Computed values

Formula; Space group; Theory; Result; experiment
SnS; No. 40; rev-vdW-DF2; volume 24.3 Å³/atom; SnS (Pnma): volume = 24.54 Å³/atom (diffraction)
NaHgPO4; Cmcm; r2SCAN meta-GGA; energy of formation -1.89 eV/atom; -